orthorhombic FePb2 (Fmmm) was studied in HSE06, where its V/N equals 23.7 Å³/atom.
Within r2SCAN, tetragonal NbRuAl2 (P4/mmm) is found to have a V/N of 15.0 Å³/atom.
Within r2SCAN, rhombohedral SrPtPdZn (R3m) is found to have a V/N of 21.8 Å³/atom.
Within WC, WTaAl10 (P312) is found to have a V/N of 15.6 Å³/atom.
rhombohedral Rb3Sc2AlSb3H3 (R3) was studied in r2SCAN+D3(BJ)-ATM, where its V/N equals 29.2 Å³/atom.
Within Hartree-Fock, orthorhombic KNaO (Cmce) is found to have a V/N of 20.0 Å³/atom.
Within PET-OMat-S (machine-learned potential), triclinic Mn3HgTe4 (P1) ([010] axis strained uniaxially by -1.5%) is found to have a V/N of 33.0 Å³/atom.
MgTiAuZn (F-43m) was studied in r2SCAN, where its V/N equals 16.5 Å³/atom.
Within HSE06, rhombohedral InGa4P3Sb2 (R3m) (-1.5% (0001) biaxial strain) is found to have a V/N of 24.2 Å³/atom.
Within PET-OMat-S (machine-learned potential), tetragonal SrPtSn2Si (I4mm) is found to have a V/N of 23.9 Å³/atom.
Within rVV10, monoclinic NbZnI4 (C2/m) is found to have a V/N of 32.8 Å³/atom.
tetragonal Pd3AuZn4 (P4/mmm) was studied in LDA, where its V/N equals 13.6 Å³/atom.
Within r2SCAN, cubic Au7Ga (Fm-3m) is found to have a V/N of 17.4 Å³/atom.
Within PBEsol, tetragonal ordered Hf0.5Zr1.5Ag (P4mm) is found to have a V/N of 20.4 Å³/atom.
Within HISS, V3Cu2 (I4/mmm) (at 4 GPa) is found to have a V/N of 12.2 Å³/atom.
Rb4HFBr2 (P2/m) was studied in PBEsol, where its V/N equals 31.3 Å³/atom.
rutile-type IrO2 ([100] axis strained uniaxially by +2%) was studied in rev-vdW-DF2, where its V/N equals 10.8 Å³/atom. Experimentally, unstrained IrO2 (P42/mnm) has a volume of 10.68 Å³/atom (diffraction).
Within r2SCAN+SOC, tetragonal ordered Ga0.4Al0.6P (I-4m2) is found to have a V/N of 20.4 Å³/atom.
Within HSE06, trigonal Cd2Mg2STe3 (P3m1) is found to have a V/N of 31.7 Å³/atom.
Within rVV10, tetragonal Pd5SnSe2 (I4/mmm) (+1.5% (001) biaxial strain) is found to have a V/N of 19.2 Å³/atom.
Within r2SCAN, Mg2GeO4 (Imma) (at 12 GPa) is found to have a V/N of 9.6 Å³/atom. As measured, Mg2GeO4 (Fd-3m) at ambient pressure has a volume of 10.01 Å³/atom (diffraction).
Within HISS+SOC, Mg2ZnC3N6 (C2/m) (at 16 GPa) is found to have a V/N of 9.3 Å³/atom.
rhombohedral ordered PbSi1.5Ge2.5 (R3m) was studied in r2SCAN, where its V/N equals 25.2 Å³/atom.
Within BLYP, rhombohedral LaZnAsN (R3m) is found to have a V/N of 22.4 Å³/atom.
hexagonal MgAlB4 (P6/mmm) was studied in r2SCAN, where its V/N equals 8.9 Å³/atom.
tetragonal Ag2ZnI4 (I-4) was studied in HSE06, where its V/N equals 37.1 Å³/atom.
orthorhombic ordered Sr0.5Ca1.5As (Immm) was studied in SCAN+rVV10, where its V/N equals 28.4 Å³/atom.
Within PBEsol, tetragonal HfAg5 (P4/mmm) is found to have a V/N of 17.3 Å³/atom.
orthorhombic Al5PAs3Sb (Imm2) was studied in r2SCAN+D3(BJ)-ATM, where its V/N equals 23.3 Å³/atom.
cubic Hf2NiAg (Fm-3m) was studied in LDA, where its V/N equals 16.7 Å³/atom.
Within r2SCAN, tetragonal Rh2Al3 (I4/mmm) is found to have a V/N of 13.7 Å³/atom.
Within r2SCAN, Li2In2Se3Te (C2) is found to have a V/N of 28.0 Å³/atom.